{"formula": "Bi2Mn2Ba2O", "sg": "P6_3/mmc, #194", "case": "gallium-on-manganese substitution (Ga_{Mn}), 25% Ga substitution", "xc": "DFT-HSE06", "remark": "not the ground state", "total magnetization of the cell [Bohr magnetons]": 15, "maximum local spin moment [Bohr magnetons]": 3.857}
{"formula": "AlGa5N5P", "sg": "P3m1, #156", "xc": "MACE-MPA-0 (machine-learned potential)", "ΔH_f [eV per atom]": -0.5}
{"formula": "HgGeO3", "sg": "R32, #155", "xc": "DFT-PBE", "average DOS within approximately ±0.4 eV of the Fermi level [states/eV per atom]": 0.050}
{"formula": "L12 PdNi3", "xc": "DFT (LDA)", "total magnetic moment per atom [μ_B/atom]": 0.6, "expt.": "Ni0.75Pd0.25 (alloy, Fm-3m): saturation moment per atom = 0.59 μB"}
{"formula": "NaCl-type SrTe (110) surface", "case": "7.0 Å thick layer", "xc": "PW91", "remark": "doubtful: it includes the strain energy of another functional's geometry", "surface energy γ [J m⁻²]": 0.6}
{"formula": "AlTi2N", "sg": "P6_3/mmc, #194", "case": "neutral oxygen at an interstitial site (O_{i}), 32-atom supercell, referenced to the pure elements", "xc": "SevenNet-l3i5 (machine-learned potential)", "formation energy [eV]": -2.8}
{"formula": "alpha-quartz SiO2", "sg": "P3221", "case": "(0001) surface, 5.5 Å film", "xc": "revPBE", "ionization potential (IP) [eV]": 8.1, "expt.": "SiO2 (amorphous): ionisation energy = 9.4 eV"}
{"formula": "phenacite-type Ge3N4 (0001) surface", "case": "4.6 Å thick layer", "xc": "DFT-PBEsol", "remark": "doubtful", "mean nearest-neighbour distance [Å]": 1.789, "minimum nearest-neighbour distance [Å]": 1.731}
{"formula": "WMoS4", "sg": "C2/m", "case": "sheet, 1 layer", "xc": "PBE+D3(BJ)", "E_vac − E_CBM [eV]": 4.0}
{"formula": "zinc-blende CdTe", "sg": "F-43m", "case": "(110) surface, 13.8 Å film", "xc": "DFT-PBEsol", "E_vac − E_CBM [eV]": 4.0, "expt.": "CdTe (F-43m): electron affinity = 4.28 eV (p-type)"}
{"formula": "4H-GaSe", "case": "sheet, 3 ML", "xc": "HSE06@PBE", "E_vac − E_CBM [eV]": 3.7, "expt.": "GaSe (phase not stated): electron affinity = 3.35 eV"}
{"formula": "ordered Si2.5Ge0.5N4", "sg": "I-4, #82", "xc": "DFT-PBEsol", "largest normal-mode wavenumber at the simulation cell's Brillouin-zone center [cm^-1]": 934.8, "ΔH_mix relative to Si3N4 (I-43d) and Ge3N4 (I-43d) [meV atom⁻¹]": 3.617}
{"formula": "MoPt", "case": "(100) film, about 11 Å thick ({0001} on the underlying hexagonal axes), with Re for the outermost Mo", "xc": "DFT (LDA)", "workfunction [eV]": 5.7}
{"formula": "Mg3ZnSSeTe2", "sg": "Pm", "xc": "DFT-PBEsol", "atomic volume [Å³ per atom]": 27}
{"formula": "w-BN", "sg": "P6_3mc, #186", "case": "carbon-on-nitrogen substitution (C_{N}), 1 out of 18", "xc": "DFT-PBEsol", "cell length a [Å]": 2.547, "unit-cell edge length c [Å]": 4.222, "mean dopant–neighbour distance over the 4 closest atoms [Å]": 1.580, "volume change per atom [%]": 0.800}
{"formula": "rock salt ErAs (110) surface", "case": "4.0 Å thick layer", "xc": "DFT-PBEsol", "remark": "not the ground state", "maximum local spin moment [Bohr magnetons]": 2.626}
{"formula": "Mg8TeS3Se4", "sg": "R-3m, #166", "xc": "DFT-PBEsol", "ΔH_f [eV per atom]": -1.2}
{"formula": "fcc Ti (001) surface", "case": "6.2 Å thick layer", "xc": "DFT-PBEsol", "surface energy γ [J m⁻²]": 1.8, "expt.": "Ti (phase not stated): mean surface energy = 1.7 J/m² (high temperature, printed temperature unit doubtful)"}
{"formula": "CO2", "sg": "Ima2, #46", "case": "phosphorus-on-oxygen substitution (P_{O}) (site 2 of 3), 12.5% P substitution", "xc": "HSE06@PBE", "remark": "doubtful", "theoretical maximum bandgap in the neighbourhood of the Fermi energy [eV]": 2.426}
{"formula": "Bi2OSe2 (100) surface", "sg": "P4/nmm, #129", "case": "6.1 Å thick layer", "xc": "DFT-PBEsol", "mean nearest-neighbour distance [Å]": 2.562, "distance between the top and bottom atomic planes of the slab [Å]": 4.088, "minimum nearest-neighbour distance [Å]": 2.122}
{"formula": "ZnCd4MgSeS5", "sg": "Pm, #6", "xc": "MACE-MPA-0 (machine-learned potential)", "ΔH_f [eV per atom]": -0.8}
{"formula": "fcc Pd", "xc": "LDA (VWN)", "remark": "doubtful", "average DOS within approximately ±0.4 eV of the Fermi level [states/eV per atom]": 1.585}
{"formula": "AuCuO", "sg": "Cmme", "xc": "PBE+D3(BJ)", "theoretical ε(lowest unoccupied) − ε(highest occupied) [eV]": 0.000}
{"formula": "HgCd2Mg2Se5", "sg": "C2, #5", "xc": "WC", "theoretical bandgap energy [eV]": 0.8}
{"formula": "B2 IrAl", "sg": "Pm-3m", "xc": "DFT (LDA)", "remark": "doubtful", "average DOS within approximately ±0.4 eV of the Fermi level [states/eV per atom]": 0.265}
{"formula": "ScGaMgO4", "sg": "R3m", "case": "(11-20) surface, 6.7 Å film", "xc": "DFT-PBEsol", "theoretical minimum vertical band gap [eV]": 3.130}
{"formula": "zinc blende AlAs (110) surface", "case": "8.1 Å thick layer", "xc": "rSCAN", "ionization potential (IP) [eV]": 5.7, "expt.": "AlAs (F-43m): ionisation energy = 6 eV"}
{"formula": "ReMoSe4", "sg": "Cm, #8", "case": "sheet, 2 ML", "xc": "optB88-vdW", "workfunction [eV]": 4.3}
{"formula": "CuNi2 (100) surface", "sg": "I4/mmm, #139", "case": "4.9 Å thick layer", "xc": "EAM (force field)", "surface energy γ [J m⁻²]": 3.0}
{"formula": "ZrO2", "case": "(100) film, ~9 Å thick", "xc": "DFT (LDA)", "theoretical minimum vertical band gap [eV]": 3.029}
{"formula": "CdCaCl4", "sg": "C2/m, #12", "case": "sheet, layer count 1", "xc": "PET-OMat-S+D3(BJ) (machine-learned potential)", "energy of cleavage [J m⁻²]": 0.2}
{"formula": "Ag2NaSbS4 (100) surface", "sg": "I-42m, #121", "case": "15.2 Å thick layer", "xc": "PBE+D3(BJ)", "E_vac − E_CBM [eV]": 4.5}